Computed values

Within hybrid DFT (HSE06), Cs2SnGeBr3Cl3 (Pmmm) is found to have a theoretical band gap of 0.4 eV.

Within DFT (LDA), ordered WS1.5Se0.5 (P3m1) (+2.4% (0001) biaxial strain) is found to have a theoretical band gap of 0.5 eV.

Within DFT-PBE, hexagonal tungsten trioxide (P6/mmm) is found to have a theoretical band gap of 0.4 eV. In experiments on WO3 (hexagonal, P6/mmm), the band gap is 2.74 eV (nanostructure, UV-vis diffuse reflectance).

Ir2N (P63/mmc) was studied in rVV10, where its theoretical band gap equals 0.0 eV.

Within DFT-PBE, PbAl2SnO6 (P4/mmm) is found to have a theoretical band gap of 0.0 eV.

Within HSE06@PBE, Li2BiAsF12 (P-1) is found to have a theoretical band gap of 4.9 eV.

Within DFT-PBEsol, Ga2AlPAs2 (P3m1) is found to have a theoretical band gap of 0.7 eV.

wurtzite beryllium oxide ((10-10) plane strained biaxially by +2.4%, remaining dimensions unchanged) was studied in hybrid DFT (HSE06), where its theoretical band gap equals 8.9 eV. When unstrained BeO (P63mc) is measured, the band gap is 10.4 eV.

Within HSE06@PBE, ordered Sn0.1Si0.4Ge0.5 (Cm) (uniaxial strain ε = -2% along [001]) is found to have a theoretical band gap of 0.8 eV.

YBiAl2O6 (I-42m) was studied in WC, where its theoretical band gap equals 2.6 eV.

Within PBE0, Ag3AsSe3 (R3c) (+2.25% (0001) biaxial strain) is found to have a theoretical band gap of 1.9 eV.

Within BLYP, ordered MoSe0.5Te1.5 (P3m1) is found to have a theoretical band gap of 0.5 eV.

Within PBE+D4, NaLi2H3 (P-3m1) (uniaxial strain ε = -1% along [11-20]) is found to have a theoretical band gap of 3.8 eV.

Within HSE06@PBE, a 2D form of ordered In0.75Ga0.25Te (biaxial strain ε_∥ = +1.5%) is found to have a theoretical band gap of 1.6 eV.

BiSeCl (bismuth selenochloride) (Pnma) (under 3 GPa) was studied in DFT-PBE (remark: doubtful: the cell's symmetry or starting geometry may have kept it from a lower structure), where its theoretical band gap equals 1.7 eV.

Within HSE06@PBE, a 2D form of ordered Sn0.75Ge0.25Se is found to have a theoretical band gap of 1.5 eV.

NbWS3Se (P3m1) (+2.4% (0001) biaxial strain) was studied in PBE+D3(BJ), where its theoretical band gap equals 0.0 eV.

Within WC, HfZr2NbO8 (Pmm2) ((001) plane strained biaxially by +3.6%, remaining dimensions unchanged) is found to have a theoretical band gap of 0.0 eV.

LaYO3 (P3m1) (at 2.5 GPa) was studied in GW (G0W0@PBE), where its theoretical band gap equals 5.7 eV.

tetragonal yttrium oxychloride was studied in DFT-PBE, where its theoretical band gap equals 5.1 eV.

Al6P4SbAs (Cm) was studied in HSE06@PBE, where its theoretical band gap equals 1.8 eV.

Within DFT (LDA), ZnCdSn2O6 (R3) (+1.2% uniaxial strain along [0001]) is found to have a theoretical band gap of 1.3 eV.

Within DFT-PBE, MgGeN2 (magnesium germanium nitride) (P3m1) ((0001) plane strained biaxially by +1%, remaining dimensions unchanged) (remark: doubtful: the gap is so narrow that the bands may be crossed or inverted) is found to have a theoretical band gap of 0.0 eV. When MgGeN2 (Pna21) is measured, the band gap is 4.28 eV (film, optical transmittance).

BaAl2ZrO6 (R32) was studied in HSE06@PBE, where its theoretical band gap equals 5.0 eV.